DFT results

DFT (PBEsol) run on Zn3SeTe2 [C222], under biaxial strain of -0.75% in the (001) plane finished: average volume per atom = 23.1 Å³/atom
SevenNet-0 (machine-learned potential) run on Fe7Co [I4/mmm] finished: average volume per atom = 11.4 Å³/atom
HSE12s run on NbPd2 [Immm], pressure: 9 GPa finished: average volume per atom = 14.8 Å³/atom
MACE-MPA-0 (machine-learned potential) run on HfSiCSn [Pmm2] finished: average volume per atom = 18.8 Å³/atom
PET-OMat-S+D3(BJ) (machine-learned potential) run on La2Sn2O7 [Fd-3m] finished: average volume per atom = 14.1 Å³/atom
MACE-MPA-0+D3(BJ) (machine-learned potential) run on alpha-UCdO4 finished: average volume per atom = 12.8 Å³/atom; vs expt.: UCdO4 (Cmmm): volume = 14.09 Å³/atom (diffraction)
PET-MAD-S 1.6 (machine-learned potential) run on In4Al2N3As3 [P3m1] finished: average volume per atom = 19.6 Å³/atom
DFT (PBEsol) run on Fe3Pt2Pd5 [P4/mmm] finished: average volume per atom = 13.8 Å³/atom
r2SCAN meta-GGA run on Ba3CaO4 [Cmmm] finished: average volume per atom = 19.4 Å³/atom
r2SCAN meta-GGA run on Ta3NbRu4 [I4/mmm] finished: average volume per atom = 15.9 Å³/atom
DFT (PBEsol) run on PdNi6Ag2In3 [P3m1] finished: average volume per atom = 14.1 Å³/atom
rev-vdW-DF2 run on NbSn3Se7Te [P3m1] finished: average volume per atom = 24.7 Å³/atom
r2SCAN meta-GGA run on Ca2N2S [C2/c], pressure: 8 GPa finished: average volume per atom = 15.6 Å³/atom
WC run on VMnIrNi [Pmmm] (remark: doubtful) finished: average volume per atom = 12.1 Å³/atom
DFT (PBEsol) run on MnFeCoNi [I-4m2], pressure: 3 GPa finished: average volume per atom = 10.2 Å³/atom
SG4 run on V2TiZr2N5 [R3m], under uniaxial strain of +0.75% in the [0001] direction finished: average volume per atom = 10.0 Å³/atom